First-principles data

Formula	Space group	System	Method	Volume [A^3/atom]	lab value
Hf₄BO₃	Pm3̄m, cubic	-	revTPSS	12.0	-
HfMoPtS6	P3m1	-	rev-vdW-DF2	19.4	-
NbIrPb	F4̄3m, cubic	-	HSE06	20.4	-
zirconium monosulfide	P4/nmm, tetragonal	[100] axis strained uniaxially by +1%	vdW-DF3-opt1	17.6	unstrained ZrS (P4/nmm): volume = 19.88 Å³/atom (diffraction)
TiVCu	Cmmm, orthorhombic	-	HSE06	14.0	-
Sc₄BSb₂	I4/mmm, tetragonal	-	revTPSS	21.6	-
Sr₂CoO₂Cl₂	I4/mmm, tetragonal	-	rev-vdW-DF2	17.4	-
Mg₂TeCl₂	P3̄m1, trigonal	-	r²SCAN+rVV10	24.0	-